Simulation summary

With HSE06 hybrid DFT, we obtain for rhombohedral SrCu (R-3m) an enthalpy of formation of -0.1 eV/atom.

With SevenNet-0 (machine-learned potential), we obtain for C15 YbCo2 (+1% biaxial strain parallel to (001)) a V/N of 15 Å^3/atom. As measured, unstrained YbCo2 (Fd-3m) has a volume of 15.04 Å³/atom (diffraction).

With PBEsol+DMFT, we obtain for Mn2CoZn (P4mm) (+1.5% biaxial strain in the (100) plane, other dimensions held) a calculated E_g of 0.0 eV.

With r²SCAN-L, we obtain for orthorhombic WAlO4 (Cmmm) (+2% biaxial strain parallel to (001)) a V/N of 10 Å^3/atom. Experiment gives unstrained WAlO4 (C2/m) a volume of 9.78 Å³/atom (diffraction).

With HSE12, we obtain for hexagonal ordered Hf2In0.5Al0.5 (P-6m2) (remark: without LO-TO splitting) a highest phonon wavenumber at q = 0 (without LO–TO splitting) of 275 1/cm.

Calculations on tetragonal ordered FrNaTe0.75Se0.25 (I4mm) (uniaxially strained by +3% along [110], zero transverse strain) with HSE06 hybrid DFT yield an average nearest-neighbor distance of 3.360 Å, a shortest Te–X distance (X in the first shell) of 3.156 Å and a first-shell Te bond distance (max.) of 3.257 Å.

With r2SCAN meta-GGA, we obtain for CdHfO3 (R-3) (remark: without LO-TO splitting) a highest phonon wavenumber at q = 0 (without LO–TO splitting) of 655 1/cm.

Calculations on orthorhombic ScVB4 (Immm) with HSE06 hybrid DFT yield a density of electronic states g(E) within roughly 0.2 eV on either side of the Fermi level of 0.137 states/eV per atom.

Calculations on monoclinic RhCu4 (C2/m) with r2SCAN meta-GGA yield a V/N of 12 Å^3/atom.

Calculations on orthorhombic ordered Hf0.25Zr0.25Ti0.5N (Pmm2) with OFR2 yield an enthalpy of formation of -1.9 eV/atom.

Calculations on trigonal Pb2NiF6 (P-3) with rVV10 yield a magnetic moment of 0.2 Bohr magnetons per atom.

Calculations on orthorhombic MgCuAl (Imma) with r2SCAN meta-GGA yield a first-shell Al bond distance (max.) of 2.601 Å.